(01-18) rhombohedral Sc2MgN surface (space group R-3m); r²SCAN; surface formation energy: 1.14 J/m^2
(100) cubic Sr3NTe surface (space group Pm-3m); r²SCAN; surface formation energy: 0.19 J/m^2
V3W2Re2Os2Al (space group I4/mmm), (100) surface; r²SCAN; electron work function: 4.94 eV
cubic barium silicide; HSE; computed minimum vertical gap between the valence and conduction bands: 0.37 eV [lab value: BaSi2 (Pnma): smallest direct gap 1.39 eV (film, 500 nm, 295 K, direct absorption edge from photocurrent spectrum)]
BaY4Ga5 (space group Cmcm); r2SCAN+rVV10; shear modulus μ: 31 GPa; E-modulus: 75 GPa
Ge4Te3Se4 (space group P-1); r2SCAN+rVV10; average volume per atom: 28.9 A^3/atom
Ta9Au2 (space group I4/mmm), (110) surface; r²SCAN; surface formation energy: 2.43 J/m^2
YSc3C3 (space group R3c), (10-10) surface; r²SCAN (remark: may be polar); surface formation energy: 1.71 J/m^2
cubic MgHgTe2 (space group F-43m); r2SCAN+rVV10; mass density: 5.85 g/cm^3; energy relative to competing phases: 12 meV per atom; cohesive energy: 2.48 eV per atom
YHf2Re6 (space group Cmcm); r²SCAN; D(EF): 0.78 per eV per atom
rhombohedral KLa2Y2In2N3 (space group R-3m); r²SCAN; K0: 59 GPa
MnTi2O6 (space group P42/mnm), (110) surface, on: cation, u: Mn 0; r2SCAN+U with 0 eV on Mn; ΔE_ads(H2O) at a metal/metalloid cation site: -1.74 eV; ΔE_ads(NH3) at a metal/metalloid cation site: -1.90 eV; relative energy of adsorption ΔEad(H2O) − ΔEad(NH3) at a surface metal or metalloid ion: 0.16 eV
trigonal TiNbC (space group P3m1), neutral point defect V_C; r²SCAN; vacancy-induced change in total magnetic moment: -6.24 μ_B
Na4PtHf4N6 (space group P2/m); r²SCAN; shear modulus μ: 48 GPa; E-modulus: 125 GPa
trigonal PdPtAu (space group P-3m1); r²SCAN; mass density: 17.38 g/cm^3; energy relative to competing phases: 46 meV per atom; cohesive energy: 4.40 eV per atom; D(EF): 1.08 per eV per atom
cubic CuNiSc4S8 (space group F-43m); r²SCAN (remark: the magnetic order is undecided); largest local moment: 1.47 μ_B; magnetisation μ0M: 0.06 T; unsigned degree of spin polarisation at EF: 31 %; min(E_non-FM) − EFM: 0.0 meV per magnetic atom
tetragonal Ti2ZnSb3 (space group P4_2/nmc); r²SCAN; E_f: -0.37 eV per atom
cubic ZnBe3Te4 (space group P-43m); G0W0@r2SCAN (with r2SCAN's spin-orbit coupling added); computed lowest direct G₀W₀ quasiparticle gap including SOC: 2.88 eV; computed direct QP gap minus fundamental QP gap (G_0W_0, SOC included): 0.00 eV
trigonal RbCu3S2 (space group P-3m1), point defect Ni_Cu; r2SCAN, against HSE06's band edges; donor energy level below the bottom of the conduction band: 2.12 eV; depth of the impurity acceptor level above the top of the valence band: 1.72 eV; deepest defect level measured from the nearest band edge: 0.87 eV
monoclinic LiCu2TaO4 (space group C2/c); HSE; net spin moment: 0.00 μB per atom
tetragonal K3W5O15 (space group P4/mbm); r²SCAN; average volume per atom: 12.8 A^3/atom
Cu2GeS3 (space group Imm2); HSE; computed VBM–CBM gap: 0.65 eV [lab value: Cu2GeS3 (Cc): band gap 1.59 eV (exciton photoluminescence)]
tetragonal PdCd15Ge8Si8P32 (space group P-4); r2SCANh; net spin moment: 0.00 μB per atom
Ca3NTe (space group Pm-3m); r²SCAN; E_f: -1.21 eV per atom
triclinic FrLiAl4Sb2Te4 (space group P1); r2SCAN+D4; K0: 36 GPa
orthorhombic Co2NiGe6 (space group Immm); r²SCAN; E_f: -0.06 eV per atom
rhombohedral Ba5In2Ga2Sn4Br2 (space group R-3m); r2SCAN+rVV10; net spin moment: 0.00 μB per atom
half-Heusler NbIrGe (space group F-43m); HSE; computed VBM–CBM gap: 1.30 eV
(010) monoclinic Nd2GaAlO6 surface (space group P2_1/c), against: GaN; r²SCAN (remark: about 0.5 eV less on a face of like energy; 4f levels left out); semilocal ionisation potential IP = E_vac − EV: 6.93 eV; semilocal EA: 1.72 eV
monoclinic lanthanum monosilicate (La2SiO5) (space group P2_1/c); HSE; total (electronic + ionic) dielectric constant: 14.2
tetragonal Mg8Ag7Bi (space group P4/mmm); r²SCAN; K0: 65 GPa
cubic ZnNb4S8 (space group F-43m); r²SCAN; net spin moment: 0.00 μB per atom